DFT results

crystal  space group  case  experimental value  theory  remark  result
Y2NiSiO6  P4/mmm  -  -  DFT-PBE  -  calculated band gap 0.00 eV
ZnAu  Fd-3m  constrained to the LiZn lattice  -  DFT-PBEsol  without LO-TO splitting  highest zone-center phonon 200 cm⁻¹
hcp La  P63/mmc  -0.8% biaxial strain in the (0001) plane  unstrained La (Fm-3m): volume = 37.03 Å³/atom (diffraction)  DFT-PBEsol  -  volume 34.4 Å³ per atom
cubic perovskite TaSrO3  -  -  -  DFT-PBE  -  shear modulus (Hill average) 85.56 GPa; Young's modulus (Hill average) 222.2 GPa; elastic constant C11 370.0 GPa; elastic constant C12 90.13 GPa; elastic constant C44 60.87 GPa; Poisson's ratio (Hill average) 0.298
SnSi6C4Ge3  R3m  -  -  MACE-MPA-0 (machine-learned potential)  -  formation energy 0.11 eV per atom
ordered Ge0.25Si0.75O2  P321  50% unlike-species pairs, P321 ordering  -  DFT-PBE  -  volume 16.7 Å³ per atom
PbPd2Y2  P4/mbm  -  -  DFT-PBEsol  doubtful  density of states within about 0.2 eV of the Fermi level 0.561 states/eV per atom
CdAu2Ru2Ge  P-6m2  -  -  DFT-PBE  -  formation energy 0.27 eV per atom
Ta2NbN3  Imm2  Imm2 order with 50% unlike pairs  -  DFT-r2SCAN  -  density of states within about 0.4 eV of the Fermi level 0.058 states/eV per atom
Hg5S3Se2  R3m  -  -  MACE-MPA-0 (machine-learned potential)  -  lowest optical phonon at the zone centre (negative if imaginary) 17.76 cm⁻¹
Ta2HfN3  P-3m1  -  -  DFT-PBEsol  -  density 14.95 g/cm³; mean distance to the nearest neighbour 2.202 Å; lattice constant a 3.119 Å; lattice constant c 7.677 Å; mean distance from the Ta site to its 6 nearest neighbours 2.197 Å
Na8SeS3  Pm-3m  -  -  DFT-PBE  without LO-TO splitting  highest zone-center phonon 242 cm⁻¹
Sn3CuAu2  C2/m  -  -  DFT-PBE  -  volume 22.3 Å³ per atom
Gd2TlP2  Cmc21  -  -  PBE+U  -  formation energy -0.81 eV per atom
sphalerite-type CdSe  -  -  band gap = 1.7 eV (sphalerite, 300 K, direct)  DFT-PBE  -  calculated band gap 0.48 eV
Ga2B2N3P  Pmm2  at 8 gigapascals  -  PBE+D3(BJ)  -  lattice constant a 2.622 Å; lattice constant b 2.824 Å; lattice constant c 10.97 Å; density 4.784 g/cm³; mean distance to the nearest neighbour 1.727 Å; shortest distance from Ga to its first shell of neighbours 1.838 Å